Computed values

crystal & space group & case & functional & remark & atomic volume [Å3/atom] & observed \\
\hline
Hf1 O1 Zr2 & C2, no. 5 & under 6 GPa pressure & DFT-PBEsol & - & 16.5 & - \\
BaCo2Si & P63/mmc & -3.6% biaxial strain in the (0001) plane & DFT-r2SCAN & doubtful & 19.6 & - \\
Ag1 Al1 Au4 Sn2 & Pmm2, no. 25 & - & DFT-PBEsol & - & 18.7 & - \\
ordered Cd$_{0.5}$Zn$_{0.5}$Te & R3m, no. 160 & -1% biaxial strain parallel to (0001) & DFT-PBEsol & - & 30.4 & - \\
Ga1 Rh1 Zr1 & P$\bar{6}$m2, no. 187 & - & r2SCAN+SOC & - & 16.8 & - \\
ordered CaMgSi$_{0.5}$Ge$_{0.5}$ & P2$_{1}$/m, no. 11 & - & MACE-MPA-0 (machine-learned potential) & - & 23.1 & - \\
Hf3 N6 Nb1 Zr2 & P3m1, no. 156 & - & DFT-PBEsol & - & 11.4 & - \\
ordered NaLiMg$_{0.5}$Zn$_{0.5}$Te$_{2}$ & Cm, no. 8 & +1.2% [010] uniaxial strain & DFT-HSE06 & - & 27.5 & - \\
URhGa5 & P4/mmm & +0.8% uniaxial strain along [100] & MACE-MPA-0 (machine-learned potential) & - & 18.5 & - \\
Ag2 Si1 Te3 & Imm2, no. 44 & - & DFT-PBEsol & - & 29.5 & - \\
Pt2Si & I4/mmm & +2% uniaxial strain along [110] & PET-OMat-S (machine-learned potential) & - & 15.8 & unstrained Pt2Si (I4/mmm): volume 15.49 Å³/atom (diffraction) \\
Ag1 Au4 Ba2 Sb3 & P$\bar{4}$m2, no. 115 & - & DFT-PBEsol & - & 25.1 & - \\
Ga1 P1 Si1 & R3m, no. 160 & - & PET-OMat-S (machine-learned potential) & - & 20.7 & - \\
Bi1 F1 S1 & P6$_{3}$mc, no. 186 & - & BEEF-vdW & - & 23.0 & - \\
Fe2 Ge2 Y1 & I4/mmm, no. 139 & - & DFT-HSE06 & - & 17.0 & - \\
MgCdZnSe2S & P21 & - & DFT-PBEsol & - & 24.3 & - \\
Mg1 Ni2 & Fd$\bar{3}$m, no. 227 & - & DFT-PBEsol & - & 12.7 & Mg1 Ni2 (P63/mmc): volume 13.29 Å³/atom (diffraction) \\
Pd3 Si5 Zr1 & Imm2, no. 44 & - & DFT-PBEsol & - & 16.8 & - \\
Pt1 S1 Se3 Sn1 & Cm, no. 8 & - & HSE06+D3 & - & 23.1 & - \\
Co1 Cs1 H6 Hg1 & P312, no. 149 & under 3 GPa pressure & MACE-MPA-0 (machine-learned potential) & - & 12.7 & - \\
Al1 Hf5 Zn4 & P4/mmm, no. 123 & - & DFT-HSE06 & - & 18.1 & - \\
V3Zn2 & I4/mmm & +0.5% uniaxial strain along [110] & DFT-PBEsol & - & 13.0 & - \\
Hf3 N7 Ta4 & C2/m, no. 12 & - & MACE-MPA-0 (machine-learned potential) & - & 11.3 & - \\
UPt2Al3 & P6/mmm & - & DFT-r2SCAN & not the ground state; doubtful & 17.6 & - \\
AuAgCl6 & P312 & at 0.5 GPa & PET-MAD-S 1.6+D3(BJ) (machine-learned potential) & - & 22.9 & - \\
HfNbS3Te & P3m1 & -0.75% uniaxial strain along [1-100] & r2SCAN+rVV10 & - & 22.5 & - \\
ordered Hf$_{0.5}$Zr$_{0.5}$O$_{2}$ & I4$_{1}$/a, no. 88 & +0.5% biaxial strain parallel to (001) & DFT-r2SCAN & - & 11.2 & - \\
As2 S2 Si1 V2 & P$\bar{6}$m2, no. 187 & - & DFT (LDA) & - & 16.8 & - \\
AuSe2Br6 & P-1 & - & rev-vdW-DF2 & - & 30.7 & - \\
Al2 B1 In3 P6 & P3m1, no. 156 & under 4.5 GPa pressure & DFT-PBEsol & - & 20.3 & - \\
AgCu3Al3 & R3m & - & vdW-DF2 & - & 15.7 & - \\
ditungsten trinitride & P6$_{3}$/mmc, no. 194 & - & r2SCAN+D3(BJ)-ATM & - & 11.2 & - \\